Simulation summary

TbCrTeO$_6$(11$\bar{2}$4) (P$\bar{3}$1c, trigonal) by r2SCAN+U → surface energy 1.41 J m-2
CaZnSiO$_4$·H$_2$O (Cc, monoclinic) by DFT (r2SCAN) → a-axis lattice thermal conductivity at room temperature (r2SCAN, phonon BTE) 4.68 W/(m·K), BTE-calculated b-direction phonon thermal conductivity κ$_{ph}$ at room temperature in r2SCAN 3.60 W/(m·K), c-axis κ$_{lat}$ at room temperature from first-principles Boltzmann transport (r²SCAN) 4.96 W/(m·K), cutoff MFP giving half of the total lattice thermal conductivity at room temperature by the BTE with the r2SCAN meta-GGA 41.0 nm, isotope-pure κ$_{ph}$ at room temperature, averaged over directions (BTE, r2SCAN) 4.46 W/(m·K), 4ph scattering rate Γ$_{4ph}$ normalised by the total rate for heat-carrying modes at room temperature (BTE with r2SCAN force constants) 8.0 %
TiTa3N4 (Pm-3m) by DFT (r2SCAN) → ρ 12.95 g/cm3, energy above the convex hull of competing phases 265 meV per atom, cohesive energy 7.20 eV/atom, density of states at the Fermi level 0.42 per eV per atom
Zr$_9$Co$_7$In$_{14}$ (Fm$\bar{3}$m, cubic) by DFT (r2SCAN) → ρ 8.06 g/cm3, energy above the convex hull of competing phases 17 meV per atom, cohesive energy 4.27 eV/atom, density of states at the Fermi level 0.26 per eV per atom
CdZnSn$_2$As$_4$ (I$\bar{4}$, tetragonal), temperature: 300 by Boltzmann equation in the hybrid HSE06 → phonon ⟨Γ/ω⟩ at room temperature (HSE06, BTE) 1.36 %
ZrSn$_2$O$_6$ (P$\bar{3}$1m, trigonal) by DFT (r2SCAN) → enthalpy of formation -2.40 eV/atom
CaAuIn2 (Cmcm) by the Boltzmann equation for a metal (on r2SCAN's electron-phonon coupling, with PBEsol's spin-orbit correction) → electron MFP at room temperature (r²SCAN, incl. SOC correction if any) 13.3 nm, phonon-limited electrical resistivity at room temperature (r2SCAN, including any spin-orbit correction) 17.38 μΩ·cm, line resistivity at 8 nm linewidth and 300 K (square cross-section, r2SCAN with any spin-orbit coupling correction) 35.4 μΩ·cm, Drude relaxation time at room temperature (r2SCAN, with any spin-orbit correction) 15.0 fs, ratio of the resistivity along the least conductive direction to that along the most conductive 1.45, phonon contribution to the resistivity at room temperature along the best-conducting axis 14.46 μΩ·cm
KNd$_2$S$_3$ (P6$_3$/mmc, hexagonal) by r2SCAN, from the optical spectrum → intraband plasma energy ħω_p 3.00 eV
Sc$_6$Ni$_2$Sn (Immm, orthorhombic) by DFT (r2SCAN) → elastic shear modulus 39 GPa, Young's modulus E 100 GPa
MgAl$_2$O$_4$ (R3m, rhombohedral), temperature: 300 by hybrid DFT (HSE06) → lattice part of the thermal conductivity parallel to c at room temperature (Boltzmann transport theory, HSE06 hybrid DFT) 25.88 W/(m·K); vs expt.: MgAl2O4 (Fd-3m): thermal conductivity = 15 W/(m K) (ceramic)
Ga$_4$V$_2$O$_9$ (C2/m, monoclinic) by DFT (r2SCAN) → largest local moment 1.50 μ_B, saturation magnetisation μ_0M_s 0.00 T, min(E$_{non}$-FM) − E$_{FM}$ -15 meV per magnetic atom
Zr$_5$Si$_3$N(10$\bar{1}$1) (P6$_3$/mcm, hexagonal) by DFT (r2SCAN) → electron work function 3.20 eV
zinc-blende BePo (F-43m), start: r²SCAN by G0W0 from r2SCAN → lowest direct E$_g$^QP (G0W0 from r2SCAN) 2.93 eV, energy difference between the lowest direct and fundamental quasiparticle gaps (G₀W₀, r²SCAN starting point) 0.31 eV
YThCo4B4 (P4/mmm) by r2SCAN, from the Fermi surface → mean plasma energy ħω_p 3.60 eV
LiV$_3$O$_8$ (P2$_1$/m, monoclinic) by DFT (r2SCAN) → atomic volume 11.2 Å3/atom; vs expt.: volume = 11.48 Å³/atom (diffraction)
Mn$_5$Fe$_2$(010) (C2/c, monoclinic) by DFT (r2SCAN) → surface energy 1.98 J m-2
Y5AuTe4(310) surface (I4/m) by DFT (r2SCAN) → electron work function 3.17 eV
LiTaSiO$_5$ (P2$_1$/c, monoclinic) by DFT (r2SCAN) → a-axis lattice thermal conductivity at room temperature (r2SCAN, phonon BTE) 9.31 W/(m·K), BTE-calculated b-direction phonon thermal conductivity κ$_{ph}$ at room temperature in r2SCAN 4.61 W/(m·K), c-axis κ$_{lat}$ at room temperature from first-principles Boltzmann transport (r²SCAN) 8.34 W/(m·K), cutoff MFP giving half of the total lattice thermal conductivity at room temperature by the BTE with the r2SCAN meta-GGA 36.0 nm, isotope-pure κ$_{ph}$ at room temperature, averaged over directions (BTE, r2SCAN) 7.52 W/(m·K), 4ph scattering rate Γ$_{4ph}$ normalised by the total rate for heat-carrying modes at room temperature (BTE with r2SCAN force constants) 7.9 %
Tc$_4$Al$_{11}$(001) (P$\bar{1}$, triclinic) by DFT (r2SCAN) → surface energy 1.91 J m-2
Y$_2$MnFeO$_6$ (P2$_1$/c, monoclinic) by r2SCAN+U → ρ 5.65 g/cm3, energy above the convex hull of competing phases 20 meV per atom
Bi$_2$MgNb$_2$O$_9$ (I4/mmm, tetragonal) by hybrid DFT (HSE06) → computed min. direct gap 3.56 eV, computed electronic band gap E$_g$ with SOC included 2.87 eV
Cu2InAlSe2S2 (C2), (10-1) surface by DFT (r2SCAN) → surface energy 0.78 J m-2
orthorhombic Ba$_2$In$_2$O$_5$ by G0W0 from r2SCAN, before the exciton → computed E$_g$ (G0W0, no excitonic correction) 2.67 eV
Ho2HgPb3 (Cmmm), (131) surface by DFT (r2SCAN) → surface energy 0.65 J m-2